First-principles data

PBEsol gives a tin substitutional on antimony in GeSb2Te4 [R-3m] (site fraction 1/8) a cell parameter a of 4.222 Å, a c-axis length of 39.35 Å, an average nearest-neighbor distance at the 6-coordinate dopant site of 3.062 Å and a relative change in volume per atom of 0.281 %.

PBE gives Al3NSb2 [P3m1] a cell parameter a of 3.962 Å, a c-axis length of 10.11 Å, a D_calc of 4.090 g cm⁻³, a nearest-neighbor distance averaged over all atoms of 2.308 Å and a mean separation ⟨d⟩ between nitrogen and its 4 closest neighbors of 2.208 Å.

PBEsol gives a silicon substitutional on nitrogen in Cu3NF3 [Pm-3m] (site fraction 1/4) a cell parameter a of 4.230 Å, an average nearest-neighbor distance at the 6-coordinate dopant site of 2.301 Å and a relative change in volume per atom of 6.088 %.

PBEsol predicts that GeSi5 [I-4m2] has a cell parameter a of 3.876 Å, a c-axis length of 16.42 Å, a D_calc of 2.869 g cm⁻³, a nearest-neighbor distance averaged over all atoms of 2.365 Å and a minimum pair distance r_min (H atoms omitted) of 2.359 Å.

PBE+D3(BJ) gives a tellurium substitutional on bromine in Al2Se2ClBr [Pmm2] (-1.2% biaxial strain in the (001) plane (indexed on the ordered cell), 1 in 4) a cell parameter a of 3.487 Å, a cell length b of 5.110 Å, a c-axis length of 7.634 Å, an average nearest-neighbor distance at the 2-coordinate dopant site of 2.620 Å and a relative change in volume per atom of 1.815 %.

PBEsol gives a cadmium substitutional on zinc (next to 3 S and 1 Se) in ordered ZnS0.5Se0.5 [R3m] (site fraction 1/14) a cell parameter a of 3.911 Å, a c-axis length of 19.16 Å, an average nearest-neighbor distance at the 4-coordinate dopant site of 2.545 Å and a relative change in volume per atom of 1.741 %.

PBE+D3(BJ) gives ordered W0.5Mo0.5S2 [Pm] a cell parameter a of 5.465 Å, a cell length b of 3.155 Å, a c-axis length of 6.278 Å, a D_calc of 6.541 g cm⁻³, a nearest-neighbor distance averaged over all atoms of 2.402 Å and a conventional-cell β of 106.9 °.

PBEsol gives a sulfur substitutional on arsenic in cubic BAs (site fraction 1/16) a cell parameter a of 4.756 Å, an average nearest-neighbor distance at the 4-coordinate dopant site of 1.996 Å and a relative change in volume per atom of -1.143 %.

PBE predicts that orthorhombic MgSiN2 [Pna21] has a cell parameter a of 5.313 Å, a cell length b of 6.501 Å and a c-axis length of 5.031 Å. As measured, it has a = 5.282, b = 6.459, c = 4.986 Å (293 K, powder XRD, on the paper's own axes).

PBE predicts that Ga2AlN2P [Cm] has a cell parameter a of 12.79 Å, a cell length b of 3.400 Å and a c-axis length of 8.143 Å.

PBE gives GaAl5As6 (gallium aluminum arsenide) [C2/m] a cell parameter a of 13.77 Å, a cell length b of 3.782 Å, a c-axis length of 8.928 Å, a D_calc of 4.813 g cm⁻³, a nearest-neighbor distance averaged over all atoms of 2.646 Å and a conventional-cell β of 103.9 °.

PBEsol predicts that an aluminum substitutional on cobalt (next to 10 Co and 2 Ru) in Ru-Co compound RuCo6 [C2/m] (8.33% Al doping) has a cell parameter a of 7.872 Å, a cell length b of 3.529 Å, a c-axis length of 5.574 Å, an average nearest-neighbor distance at the 12-coordinate dopant site of 2.527 Å and a relative change in volume per atom of 1.709 %.

PBE predicts that a carbon substitutional on nitrogen in WC-type VN (25% C doping) has a cell parameter a of 2.764 Å, a c-axis length of 2.646 Å, an average nearest-neighbor distance at the 6-coordinate dopant site of 2.072 Å and a relative change in volume per atom of 1.781 %.

rVV10 gives a selenium substitutional on chlorine in VOCl [Pmmn] (12.5% Se-doped, under +1.5% (001) epitaxial strain) a cell parameter a of 3.429 Å, a cell length b of 3.790 Å, a c-axis length of 7.753 Å, an average nearest-neighbor distance at the 2-coordinate dopant site of 2.364 Å and a relative change in volume per atom of 0.748 %.

PBEsol predicts that Sr substituting for Ba in BaMn2As2 [I4/mmm] (1 in 5) has a cell parameter a of 4.004 Å, a c-axis length of 12.96 Å, an average nearest-neighbor distance at the 20-coordinate dopant site of 3.665 Å and a relative change in volume per atom of -1.224 %.

PBE+D3(BJ) gives ordered InSe0.75S0.25 [Pm] a cell parameter a of 6.922 Å, a cell length b of 3.998 Å, a c-axis length of 8.565 Å, a D_calc of 5.296 g cm⁻³, a nearest-neighbor distance averaged over all atoms of 2.614 Å and a conventional-cell β of 105.6 °.

PBE gives a tungsten substitutional on zirconium in Zr3Ti2Si3 (zirconium titanium silicide) [P6_3/mcm] (site fraction 1/12) a cell parameter a of 7.784 Å, a c-axis length of 5.302 Å, an average nearest-neighbor distance at the 15-coordinate dopant site of 3.073 Å and a relative change in volume per atom of -1.634 %.

PBE+D3(BJ) gives tungstenite (WS2) [P6_3/mmc] (biaxially strained by +4.5% in the (0001) plane) a cell parameter a of 3.296 Å and a c-axis length of 11.96 Å. When unstrained WS2 (2H, P63/mmc) is measured, a = 3.154 Å.

PBEsol gives InGaPAs [Cm] a cell parameter a of 7.045 Å, a cell length b of 4.068 Å, a c-axis length of 7.110 Å, a D_calc of 5.014 g cm⁻³, a nearest-neighbor distance averaged over all atoms of 2.469 Å and a mean separation ⟨d⟩ between gallium and its 4 closest neighbors of 2.448 Å.

PBE predicts that the Mn-Fe compound MnFe2 [Fmmm] has a cell parameter a of 2.796 Å, a cell length b of 3.985 Å, a c-axis length of 12.06 Å, a D_calc of 8.233 g cm⁻³, a nearest-neighbor distance averaged over all atoms of 2.434 Å and a shortest interatomic distance d_min of 2.434 Å.

r2SCAN gives a niobium substitutional on hafnium in ordered Hf0.25Zr0.75N [Pm-3m] (site fraction 1/4) a cell parameter a of 4.564 Å, an average nearest-neighbor distance at the 6-coordinate dopant site of 2.346 Å and a relative change in volume per atom of -0.296 %.

PBEsol predicts that TiHfCN [P4/mmm] has a cell parameter a of 3.152 Å, a c-axis length of 4.369 Å, a D_calc of 9.657 g cm⁻³, a nearest-neighbor distance averaged over all atoms of 2.184 Å and a shortest interatomic distance d_min of 2.184 Å.

PBEsol predicts that an indium substitutional on cobalt in rutile-type CoF2 (-1.6% biaxial strain in the (001) plane, 1/8 doping) has a cell parameter a of 4.542 Å, a c-axis length of 3.320 Å, an average nearest-neighbor distance at the 6-coordinate dopant site of 2.073 Å and a relative change in volume per atom of 2.552 %.

PBE predicts that a nitrogen substitutional on boron in LiB2C4 [Cmmm] (site fraction 1/8) has a cell parameter a of 4.513 Å, a cell length b of 7.787 Å, a c-axis length of 3.792 Å, an average nearest-neighbor distance at the 3-coordinate dopant site of 1.478 Å and a relative change in volume per atom of 0.096 %.